Simulation summary

Crystal & Symmetry & Case & Theory & Remark & Volume [Å³/atom] & observed \\
\hline
Ga1 O3 Sc1 & R3m, no. 160 & - & r2SCAN meta-GGA & - & 12 & - \\
MgIn2P2 & P63/mmc & - & r2SCAN+rVV10 & - & 23 & - \\
Ge1 Pb1 Si1 & P$\bar{3}$m1, no. 164 & under biaxial strain of +2.4% in the (0001) plane & DFT (PBEsol) & - & 26 & - \\
Hg2 O4 S1 & P2/c, no. 13 & under biaxial strain of +2.4% in the (001) plane & MACE-MPA-0+D3(BJ) (machine-learned potential) & - & 18 & unstrained Hg2 O4 S1 (P2/c): volume = 16.61 Å³/atom (diffraction) \\
Au2 Cu1 Sn4 & C2/m, no. 12 & - & DFT (PBEsol) & - & 22 & - \\
Co2 N1 & Pbcn, no. 60 & - & HSEsol & - & 8 & Co2 N1 (Pnnm): volume = 9.52 Å³/atom (diffraction) \\
Ga1 Ni4 Sn1 Ti2 & P4/mmm, no. 123 & - & DFT-LDA & - & 13 & - \\
SC16 GaAs & Pa-3 & -1.5% uniaxial strain along [111] & PET-MAD-S 1.6 (machine-learned potential) & - & 21 & unstrained GaAs (F-43m): volume = 22.59 Å³/atom (diffraction) \\
ordered Sr$_{0.5}$Ca$_{0.5}$F$_{2}$ & P4/mmm, no. 123 & under biaxial strain of -2% in the (001) plane & r2SCAN meta-GGA & - & 14 & - \\
Hf4 O4 Ti3 Zr1 & Cm, no. 8 & under biaxial strain of +1.6% in the (010) plane & DFT (PBEsol) & - & 14 & - \\
Mg3 S4 Se2 Zn3 & P3m1, no. 156 & uniaxially strained by +1% along [1$\bar{1}$00] & PET-MAD-S 1.6 (machine-learned potential) & - & 22 & - \\
Ag1 Al1 In1 Li1 S4 & I$\bar{4}$, no. 82 & - & HSE06 hybrid DFT & - & 22 & - \\
Be1 Cu1 Hg1 Se3 & Imm2, no. 44 & - & r2SCAN meta-GGA & - & 22 & - \\
Pb3SeTe2 & P-3m1 & - & rev-vdW-DF2 & - & 33 & - \\
Co1 Sn1 & C2/m, no. 12 & - & r2SCAN meta-GGA & - & 16 & - \\
Al7 Co2 Ni3 Pt2 & P4/mmm, no. 123 & under biaxial strain of +2% in the (001) plane & SevenNet-0 (machine-learned potential) & - & 13 & - \\
S1 Te6 Zn7 & I$\bar{4}$m2, no. 119 & - & PET-OMat-S (machine-learned potential) & - & 28 & - \\
TaNbMo12 & R-3 & +0.75% biaxial strain in the (0001) plane & SevenNet-l3i5 (machine-learned potential) & - & 16 & - \\
Be2 Mg1 S5 Zn2 & R3m, no. 160 & R3m-type order, 20% pairs of dissimilar atoms & CHGNet 0.3.0 (machine-learned potential) & - & 18 & - \\
Ge7Si & P-4m2 & -2.4% biaxial strain in the (001) plane & MACE-MPA-0 (machine-learned potential) & - & 22 & - \\
Au4 Br8 Cd1 Hg1 & Amm2, no. 38 & - & optB88-vdW & doubtful: it relaxed to a cell whose proportions differ from the given one's by over 8% & 30 & - \\
Cu9 Ge1 In2 & P4/mmm, no. 123 & under biaxial strain of -1% in the (110) plane & r2SCAN+SOC & - & 13 & - \\
rhombohedral In$_{2}$O$_{3}$ & - & - & vdW-DF3-opt2 & - & 13 & volume = 12.61 Å³/atom (diffraction) \\
Cd2 Mg3 S4 Se2 Zn1 & P1, no. 1 & - & r2SCAN meta-GGA & - & 24 & - \\
C3 Ge4 Si6 Sn1 & Cm, no. 8 & - & PET-OMat-S (machine-learned potential) & - & 17 & - \\
HfTi2Se6 & C2/m & -1.6% biaxial strain in the (001) plane & MACE-MPA-0 (machine-learned potential) & - & 24 & - \\
C16H11ITe & P1 & - & HSE06+D3 & - & 12 & - \\
C14N2H6SeS & P1 & at 4.5 GPa & rVV10 & - & 9 & - \\
CrTi2HfN4 & R3m & at 2 GPa & DFT (PBEsol) & - & 10 & - \\
Ni1 O1 & I4/m, no. 87 & - & r2SCAN meta-GGA & - & 10 & Ni1 O1 (Fm-3m): volume = 9.08 Å³/atom (diffraction) \\
Br5 Ni1 Rb2 & I4mm, no. 107 & - & r2SCAN meta-GGA & - & 34 & - \\
TaAlSi & P21/m & - & r2SCAN meta-GGA & - & 15 & - \\